First-principles data

1. Al2 Pd1 in #225, +2.25% [110]/[001] shear strain: HSE06 lowest ω_opt(Γ) (< 0 if imaginary) 231.9 cm^-1
2. La3 Rh1 Zn2 in #123: WC density of states N(E) averaged over approximately EF ± 0.4 eV 0.907 states/eV per atom
3. AgSbS in C2/m: HSEsol (remark: doubtful: this method may have relaxed the cell to another structure than the given one) calculated lowest direct bandgap 0.707 eV
4. Rh4 Ta3 V1 in #139: MS1 ΔEf -0.51 eV per atom
5. Ni1 Sc1 Sn1 in #216: HSE06 stiffness matrix element C44 32.58 GPa, polycrystalline Poisson's ratio ν (Hill average) 0.321, vL (polycrystal) 4.987 km s⁻¹, isotropic aggregate VS 2.562 km s⁻¹, θD from elastic constants 319.0 K
6. As1 La2 P4 Sc3 in #44, +1.6% (010) biaxial strain: MN15-L density of states N(E) averaged over approximately EF ± 0.2 eV 0.071 states/eV per atom
7. C3 Ti1 W2 in #8: PBEsol λep 0.585, mean free path of electrons at 300 K 3.202 nm
8. Ga2BiAs in P-4m2: r2SCANh (remark: doubtful: the k-mesh, or the interpolation on it, may be too coarse) calculated lowest direct bandgap 0.195 eV
9. Ca3InN in Pm-3m: HSE06 ΔEf -0.61 eV per atom
10. Pb3Si5 in R3m: LDA ΔEf 0.34 eV per atom
11. La3Zn2Ga in Cmmm: PET-OMat-S (machine-learned potential) G_Hill 21.30 GPa, VRH-averaged elastic modulus E 55.29 GPa, polycrystalline Poisson's ratio ν (Hill average) 0.298, vL (polycrystal) 3.401 km s⁻¹, isotropic aggregate VS 1.825 km s⁻¹, θD from elastic constants 203.0 K
12. R-Nb2O5 in C2/m: MACE-MPA-0+D3(BJ) (machine-learned potential) mean atomic volume 14.5 A^3/atom; vs expt.: volume 14.64 Å³/atom (diffraction)